Computed values

We ran HSE06+D3 on monoclinic Br1 F1 O2 (Cc) and found that its calculated lowest direct band-gap energy E_dir is 4.575 eV. When orthorhombic Br1 O1 Tl1 (Pmmn) (on the lattice of TlOCl) is calculated with LDA (VWN), the calculated lowest direct band-gap energy E_dir is 0.663 eV. When tetragonal Ge1 O8 Ti2 Zr1 (P422) is calculated with HSE06, the calculated lowest direct band-gap energy E_dir is 1.902 eV. When hexagonal Mg2 O5 Sc2 (P63/mmc) (-4.5% uniaxial strain along [1-100], other dimensions held) is calculated with r2SCAN, the calculated lowest direct band-gap energy E_dir is 3.928 eV. We ran GW (G0W0 from r2SCAN) on Ba2CdSeO6 (Fm-3m) and found that its calculated lowest direct band-gap energy E_dir is 1.641 eV and its optical transition energy (median) is 10.19 eV. When triclinic C14H6Br2O2 (P-1) is calculated with HSE06+D3(BJ), the calculated lowest direct band-gap energy E_dir is 2.223 eV. When tetragonal Fe1 Ga3 (P42/mnm) (+0.75% uniaxial strain along [100]) is calculated with HLE17, the calculated lowest direct band-gap energy E_dir is 0.840 eV. When trigonal Cd1 Pb1 Se3 Sn1 (P3m1) is calculated with MS1, the calculated lowest direct band-gap energy E_dir is 0.434 eV. We ran r2SCAN0 on trigonal Ge2 Sb1 Sc1 Te5 (P3m1) (at 2 GPa) (remark: doubtful) and found that its calculated lowest direct band-gap energy E_dir is 1.046 eV. When PbSnTe2 (P4/mmm) (-2.25% biaxial strain in the (001) plane, other dimensions held) is calculated with N12-SX, the calculated lowest direct band-gap energy E_dir is 0.201 eV. When C16H11N3 (P-1) is calculated with r2SCAN+D3(BJ), the calculated lowest direct band-gap energy E_dir is 1.979 eV. We ran PBEsol on rhombohedral Cd1 S1 Se1 Zn1 (R3m) (on the lattice of MgZnSSe) and found that its calculated lowest direct band-gap energy E_dir is 1.210 eV. Measurements on Cd0.5Zn0.5S0.5Se0.5 (wurtzite, P63mc) find a band gap of 2.45 eV (film, 300 K, optical transmission). When RbKSc2S4 (P-6m2) is calculated with MS2, the calculated lowest direct band-gap energy E_dir is 3.050 eV. When triclinic C6H18N8O6S2 (P-1) is calculated with mBEEF, the calculated lowest direct band-gap energy E_dir is 3.399 eV. When PbTa2O6 (P4/mmm) is calculated with r2SCAN0, the calculated lowest direct band-gap energy E_dir is 4.904 eV. When tetragonal O4 Sr1 W1 (I41/amd) (on the lattice of BaWO4) is calculated with DD-r2SCANH, the calculated lowest direct band-gap energy E_dir is 8.065 eV. When Na2ZnBr2I2 (P1) (on the lattice of Ag2ZnBr2I2) is calculated with RS-DDH, the calculated lowest direct band-gap energy E_dir is 5.307 eV. When tetragonal Na1 O4 Rb2 Sb1 (I-4) is calculated with PBEsol, the calculated lowest direct band-gap energy E_dir is 2.658 eV. We ran HSE06 on cubic Ca1 F6 Ti1 (Fm-3m) and found that its calculated lowest direct band-gap energy E_dir is 6.994 eV. When anti-K2NiF4-type Sr4Sb2O is calculated with PBEsol, the calculated lowest direct band-gap energy E_dir is 0.986 eV. We ran MS2 on CsBr3 (R-3m) and found that its calculated lowest direct band-gap energy E_dir is 2.967 eV. When β-SnSe (Cmcm) is calculated with HSE06, the calculated lowest direct band-gap energy E_dir is 0.702 eV and the directionally averaged hole effective mass (harmonic mean) is 0.100 m0. In experiments on SnSe (orthorhombic, Pnma), the smallest direct gap is 1.2 eV (300 K). In experiments on SnSe (orthorhombic, distorted NaCl, Pnma), the hole mass is 0.15 m_e. We ran DSH on Sn3Ge2SiN8 (R3m) and found that its calculated lowest direct band-gap energy E_dir is 2.286 eV. When rhombohedral C1 O14 (R-3m) is calculated with HSE06+D3 (remark: doubtful: two programs disagree under rVV10), the calculated lowest direct band-gap energy E_dir is 6.644 eV. When triclinic C5H6N2O4 (P-1) is calculated with r2SCAN+D3(BJ)-ATM, the calculated lowest direct band-gap energy E_dir is 3.620 eV. We ran LDA on monoclinic C2H6Hg (P21/c) (on the lattice of C2H6Zn) and found that its calculated lowest direct band-gap energy E_dir is 4.136 eV. We ran HSE06 on CuInGa4Se8 (P-42m) and found that its calculated lowest direct band-gap energy E_dir is 1.403 eV. When monoclinic C3H6S (P21/c) (at 3 GPa) is calculated with HSE06+D3(BJ), the calculated lowest direct band-gap energy E_dir is 2.774 eV and the directionally averaged hole effective mass (harmonic mean) is 2.205 m0. When Zn2GeO4 (R-3) is calculated with B3LYP, the calculated lowest direct band-gap energy E_dir is 4.176 eV. Measurements on it find a band gap of 4.6 eV (willemite). We ran rVV10 on C9F5N (P-1) and found that its calculated lowest direct band-gap energy E_dir is 2.567 eV. We ran PBEsol on monoclinic Bi1 Fe1 Te1 (P21/c) and found that its calculated lowest direct band-gap energy E_dir is 0.410 eV. We ran rev-vdW-DF2 on trigonal Al4 Ga4 S4 Se1 Te3 (P3m1) (-4.5% uniaxial strain along [11-20]) and found that its calculated lowest direct band-gap energy E_dir is 0.413 eV.